DFT results

Task: estimate the r²SCAN+rVV10 result for Cs2CdPdCl6 (No. 225).
Answer: formation energy -1.62 eV/atom

Q: What does DFT (r2SCAN) give for ScRhB (P-62m)?
A: The formation energy is -0.84 eV/atom.

Q: What does DFT (r2SCAN) give for K4Nb(CN)8 (No. 82)?
A: The formation energy is -0.22 eV/atom.

Task: estimate the DFT (r2SCAN) result for SrIrIn4 (No. 51).
Answer: formation energy -0.48 eV/atom

Q: What does r²SCAN+D4 give for Sb3AsS6 (No. 26)?
A: The formation energy is -0.26 eV/atom.

Q: What does DFT (r2SCAN) give for double perovskite La2MgRhO6?
A: The formation energy is -2.79 eV/atom.

Task: estimate the DFT (PBE) result for Sr2Mn2PdSb4 (No. 99).
Answer: formation energy -0.52 eV/atom

Q: What does r²SCAN+rVV10 give for AgFeCl6 (No. 2)?
A: The formation energy is -0.76 eV/atom.

Task: estimate the r²SCAN+rVV10 result for TlMoTe (No. 194).
Answer: formation energy -0.19 eV/atom

Task: estimate the DFT (r2SCAN) result for Ba2Al3Si (P-6m2).
Answer: formation energy -0.34 eV/atom

Q: What does DFT (PBE) give for Zr3GeB4 (No. 187)?
A: The formation energy is -0.92 eV/atom.

Task: estimate the r²SCAN+U result for Sr2NiFeO6 (Fm-3m).
Answer: formation energy -1.99 eV/atom

Task: estimate the r²SCANh result for LiAgCoF6 (P42nm).
Answer: formation energy -2.18 eV/atom

Task: estimate the DFT (r2SCAN) result for palladium dibromide (No. 166).
Answer: formation energy -0.36 eV/atom
Measurements on PdBr2 (P21/c) find a formation enthalpy of -104.2 kJ/mol (298 K).

Q: What does DFT (r2SCAN) give for KV4C2O3 (No. 194)?
A: The formation energy is -1.49 eV/atom.

Task: estimate the DFT (r2SCAN) result for Cs2KP (No. 194).
Answer: formation energy -0.33 eV/atom

Task: estimate the DFT (r2SCAN) result for LiAlRe2O8 (No. 65).
Answer: formation energy -2.12 eV/atom

Task: estimate the r²SCAN+D4 result for (C2H3N)2(Br2) (C2/m).
Answer: formation energy 0.00 eV/atom

Q: What does DFT (PBE) give for Li8SnAs (No. 166)?
A: The formation energy is -0.40 eV/atom.

Task: estimate the DFT (PBE) result for ScZnAl (No. 166).
Answer: formation energy -0.43 eV/atom

Task: estimate the r²SCAN+rVV10 result for CsAg2Te2 (No. 139).
Answer: formation energy -0.51 eV/atom

Q: What does r²SCAN+rVV10 give for Pb6C24ClF11 (No. 1)?
A: The formation energy is -1.04 eV/atom.

Q: What does r²SCAN+U give for K2Ni2F9 (No. 156)?
A: The formation energy is -2.13 eV/atom.

Task: estimate the DFT (r2SCAN) result for Be6SiC4 (No. 111).
Answer: formation energy -0.11 eV/atom

Task: estimate the DFT (PBE) result for MnZn3 (No. 123).
Answer: formation energy -0.02 eV/atom

Q: What does hybrid DFT (HSE06) give for Ag2Pd3O4 (No. 191)?
A: The formation energy is -0.26 eV/atom.

Task: estimate the r²SCAN+U result for Ba2Ni3F12 (R-3).
Answer: formation energy -2.83 eV/atom

Task: estimate the DFT (r2SCAN) result for Ti4H7 (P-43m).
Answer: formation energy -0.52 eV/atom

Q: What does DFT (r2SCAN) give for CrAsS (No. 31)?
A: The formation energy is -0.60 eV/atom.

Task: estimate the r²SCAN+rVV10 result for Tl3OI (No. 62).
Answer: formation energy -0.50 eV/atom

Task: estimate the r²SCAN+rVV10 result for TlFeSe2 (No. 12).
Answer: formation energy -0.46 eV/atom

Task: estimate the r²SCAN+rVV10 result for orthorhombic potassium chlorate(VII).
Answer: formation energy -0.80 eV/atom
Experiment gives it a formation enthalpy of -432.8 kJ/mol, or -0.7476 eV/atom (298.15 K, evaluated thermochemical table).